{"compound": "AuAlTe2", "space_group": "R-3m", "method": "PBE", "cell parameter a [angstrom]": 4.115, "length of lattice vector c [angstrom]": 20.12, "mass density [g cm⁻³]": 8.087, "mean nearest-neighbour (NN) spacing [angstrom]": 2.889}
{"compound": "GaAlNAs", "space_group": "P3m1", "system": "applied [0001]–[1-100] shear of +4.5%", "method": "PET-OMAD-S (machine-learned potential)", "energy difference ΔE with respect to the unstrained lattice [meV per atom]": 3.708, "shearing stress [GPa]": 1.635}
{"compound": "spinel FeCr2S4", "system": "under 5 GPa pressure", "method": "LAK", "net magnetization [μB/atom]": 0.29, "expt.": "FeCr2S4 (spinel, Fd-3m) at ambient pressure: saturation moment per atom = 0.214 μB"}
{"compound": "PbP", "system": "ultrathin sheet", "method": "PBEsol", "IP [eV]": 5.29}
{"compound": "GaAlSb2", "space_group": "Cm", "system": "-0.8% uniaxial strain along [001]", "method": "LDA", "maximum first-shell bond length around gallium [angstrom]": 2.632, "avg. transverse strain ε_T [%]": 0.244}
{"compound": "Ba3FeTa2O9", "space_group": "C2/m", "method": "r2SCAN", "net magnetization [μB/atom]": 0.27}
{"compound": "GeSe", "space_group": "Cmcm", "method": "rev-vdW-DF2", "mean atomic volume [Å³/atom]": 23.0, "expt.": "GeSe (Pnma): volume = 22.57 Å³/atom (diffraction)"}
{"compound": "Li2AgBi", "space_group": "F-43m", "method": "r2SCAN", "mass density [g cm⁻³]": 7.012, "mean nearest-neighbour (NN) spacing [angstrom]": 2.941, "cell parameter a [angstrom]": 6.792, "mean distance between the silver site and the 8 closest atoms [angstrom]": 2.941, "expt.": "a = 6.736 Å (diffraction)"}
{"compound": "CdZnBr2I2", "space_group": "Pmm2", "method": "PBE+D3(BJ)", "formation energy per atom [eV/atom]": -0.92}
{"compound": "beta-Si3N4", "system": "uniaxial [1-100] strain of -3%", "method": "PBE", "hole effective mass (harmonic mean over directions) [m_e]": 1.016, "energy difference ΔE with respect to the unstrained lattice [meV per atom]": 9.221, "uniaxial stress σ (positive in tension) [GPa]": -9.030}
{"compound": "InN", "space_group": "F-43m", "method": "r²SCAN+D4", "mean atomic volume [Å³/atom]": 15.5, "expt.": "InN (P63mc): volume = 15.39 Å³/atom (diffraction)"}
{"compound": "ordered Mg0.25Zn0.75O", "space_group": "Cm", "method": "PBE", "calculated direct gap E_g,dir [eV]": 1.347, "expt.": "Mg0.25Zn0.75O (alloy, P63mc): band gap = 3.83 eV (film, optical absorption)"}
{"compound": "Ti2RuAl", "space_group": "P4/mmm", "method": "BLYP", "average DOS within approximately ±0.2 eV of the Fermi level [states/eV per atom]": 0.921, "mean Fermi speed [10⁵ m/s]": 2.640}
{"compound": "Ga3PAs2", "space_group": "P3m1", "system": "+1.5% biaxial strain in the (0001) plane", "method": "GW (G0W0@PBEsol)", "calculated E_g [eV]": 0.92}
{"compound": "CsCl-type LiAu", "method": "PBE", "mean atomic volume [Å³/atom]": 15.4}
{"compound": "Ge", "method": "PW91", "remark": "doubtful: it includes the strain energy of another functional's geometry", "energy relative to the lonsdaleite phase [meV per atom]": -16.88}
{"compound": "WReO6", "space_group": "P4/mmm", "system": "under 6 GPa pressure", "method": "PBE", "cell parameter a [angstrom]": 3.783, "length of lattice vector c [angstrom]": 7.570, "mass density [g cm⁻³]": 7.143, "mean nearest-neighbour (NN) spacing [angstrom]": 1.885, "shortest Re–neighbor distance in the first coordination shell [angstrom]": 1.873, "maximum first-shell bond length around rhenium [angstrom]": 1.892}
{"compound": "ordered W0.5Mo0.5Se0.25S1.75", "space_group": "Cm", "system": "(100)-plane biaxial strain: +1%", "method": "PET-OMat-S+D3(BJ) (machine-learned potential)", "energy difference ΔE with respect to the unstrained lattice [meV per atom]": 2.796, "⟨σ_∥⟩ (tension positive) [GPa]": 2.502}
{"compound": "CsMnTlF6", "space_group": "Imma", "method": "PBE+U", "net magnetization [μB/atom]": 0.00}
{"compound": "Ge3SSeTe", "space_group": "P3m1", "method": "PET-OMat-S (machine-learned potential)", "elastic stiffness constant C44 [GPa]": 25.77, "Poisson's ratio (Voigt–Reuss–Hill average)": 0.264, "longitudinal wave speed c_L in a polycrystal [km/s]": 3.400, "transverse wave speed c_T in a polycrystalline solid [km/s]": 1.925, "θ_D from elastic constants [K]": 219.6}
{"compound": "InAlO3", "space_group": "Cm", "method": "PBE", "electron effective mass m* [m_e]": 0.26}
{"compound": "SbFeCTe", "space_group": "Pmn21", "method": "PBE", "average DOS within approximately ±0.2 eV of the Fermi level [states/eV per atom]": 0.638, "highest spin moment of any atom [Bohr magnetons]": 1.787}
{"compound": "Ag3Cu2NiSn2", "space_group": "Amm2", "system": "(010)-plane biaxial strain: -2.25%", "method": "LDA", "calculated E_g [eV]": 0.00}
{"compound": "MgHfSi", "space_group": "P63/mmc", "method": "PBE", "average DOS within approximately ±0.2 eV of the Fermi level [states/eV per atom]": 0.669}